DFT results

Calculations on In4Ga2Te3Se3 (space group P3m1) (at 4 GPa) with HSE06+D3 yield a calculated band gap of 0.9 eV. With LDA, we obtain for V<sub>2</sub>B (space group I4/mcm, no. 140) (under 10 GPa pressure) a calculated band gap of 0.0 eV. With WC, we obtain for KNiO<sub>6</sub>I (space group P312, no. 149) (-1.2% axial strain in the [0001] direction) a calculated band gap of 1.3 eV. With B3LYP, we obtain for InGa<sub>3</sub>P<sub>2</sub>As<sub>2</sub> (space group R3m, no. 160) a calculated band gap of 1.3 eV. Calculations on Rb<sub>2</sub>KAu<sub>3</sub>Bi<sub>2</sub> (space group R-3m, no. 166) (sheared by +4.5% between the [0001] and [11-20] axes) with PBEsol yield a calculated band gap of 0.8 eV. With r²SCAN, we obtain for a 2D sheet of Si<sub>5</sub>P (constrained to the As<sub>5</sub>P lattice) (remark: doubtful: it relaxed to a cell whose proportions differ from the given one's by over 8%) a calculated band gap of 0.0 eV. With PBEsol+DMFT, we obtain for FeCoNi (space group Amm2, no. 38) a calculated band gap of 0.0 eV. Calculations on Mo<sub>4</sub>GaC<sub>2</sub>P (space group P-6m2, no. 187) with SCAN yield a calculated band gap of 0.0 eV. With HSEsol, we obtain for MnP-type molybdenum monoarsenide (+0.75% axial strain in the [010] direction) a calculated band gap of 0.0 eV. Calculations on KNCO (space group R3m, no. 160) with DD-RSH-CAM yield a calculated band gap of 9.0 eV. Calculations on AuAlO<sub>2</sub> (space group I-42d, no. 122) (constrained to the AgAlO<sub>2</sub> lattice) with N12 yield a calculated band gap of 0.0 eV. Calculations on strontium orthostannate (space group P2<sub>1</sub>/c, no. 14) (+1.6% axial strain in the [010] direction) with HSE06 yield a calculated band gap of 4.1 eV. In experiments on unstrained Sr2SnO4 (Cmce), the optical gap is 4.6 eV (roughly, at an unstated temperature, by optical absorption).